Simulation summary

compound & space group & system & lab value & theory & remark & result \\
\hline
Sr$_2$SeO & P4/mmm, no. 123 & - & - & WC & doubtful: the cell and its end members may not have kept one structure & energy of mixing from SrO and SrSe in the Fm-3m structure 358.6 meV/atom \\
hcp Lu & - & at 8 GPa & - & PET-MAD-S 1.6 (machine-learned potential) & - & lowest optical phonon at the zone centre (negative if imaginary) 61.79 cm⁻¹ \\
alpha-CsCl & Pm-3m & at 4.5 GPa & CsCl (CsCl structure, Pm-3m) at ambient pressure: longitudinal speed of sound = 2.839 km/s (polycrystal, derived from elastic constants and density, VRH average), transverse speed of sound = 1.585 km/s (polycrystal, derived from elastic constants and density, VRH average); CsCl (CsCl type, Pm-3m) at ambient pressure: Debye temperature = 176 K (298 K); CsCl (cubic, Pm-3m) at ambient pressure: Poisson's ratio = 0.27 (293 K, polycrystal average from single-crystal data) & GGA-PBEsol & - & Poisson's ratio (Hill average) 0.282; longitudinal speed of sound in a polycrystal 3.742 km/s; transverse speed of sound in a polycrystal 2.062 km/s; elastic Debye temperature 223.2 K \\
zinc-blende AlAs & F-43m & at 2 GPa & AlAs (zinc blende, F-43m) at ambient pressure: highest zone-centre phonon = 363 cm⁻¹ (Raman) & GGA-PBEsol & without LO-TO splitting & top optical phonon 364 cm⁻¹ \\
CsCl-type IrAl & - & - & - & PET-OMAD-S (machine-learned potential) & - & bulk modulus 227 GPa \\
Zr$_3$InN$_4$ & Pm-3m, no. 221 & - & - & GGA-PBEsol & doubtful & density of states within about 0.4 eV of the Fermi level 0.295 states/eV per atom \\
VNbC & P3m1 & - & - & GGA-PBEsol & without LO-TO splitting & top optical phonon 654 cm⁻¹ \\
B$_2$NAs & P-4m2, no. 115 & +3% uniaxial strain along [110], other dimensions held & - & GFN1-xTB (tight binding) & - & energy relative to the unstrained cell 10.21 meV/atom; uniaxial stress, positive in tension 11.20 GPa \\
LiZnP & F-43m, no. 216 & at 12 GPa & - & GGA-PBEsol & - & hole mass (harmonic mean over directions) 0.226 m_e \\
blue gold (AuIn$_2$) & - & +1% uniaxial strain along [001] & - & GGA-PBE & - & density of states within about 0.2 eV of the Fermi level 0.352 states/eV per atom; mean Fermi velocity 11.61 10⁵ m/s; energy relative to the unstrained cell 0.124 meV/atom; uniaxial stress, positive in tension 0.387 GPa \\
LiNi$_2$Si & Fm-3m, no. 225 & - & - & r²SCAN & - & lattice constant a 5.493 Å; density 6.109 g/cm³; mean distance to the nearest neighbour 2.378 Å \\
cubic BAs & - & +2.4% uniaxial strain along [001], other dimensions held & - & MACE-MPA-0 (machine-learned potential) & - & energy relative to the unstrained cell 6.053 meV/atom; uniaxial stress, positive in tension 5.811 GPa \\
GaBSb2 & P-4m2 & - & - & PET-OMAD-S (machine-learned potential) & - & energy of formation 0.25 eV per atom \\
inverse perovskite Ba3PbO & Pm-3m & - & - & PET-OMAD-S (machine-learned potential) & without LO-TO splitting & top optical phonon 148 cm⁻¹ \\
TiNb$_2$N$_3$ & P-6m2, no. 187 & - & - & PET-OMAD-S (machine-learned potential) & - & volume 10.3 Å³ per atom \\
Ag & Fm-3m, no. 225 & +3% shear strain between [110] and [001] & - & PET-MAD-S 1.6 (machine-learned potential) & - & energy relative to the unstrained cell 2.062 meV/atom; shear stress 1.269 GPa \\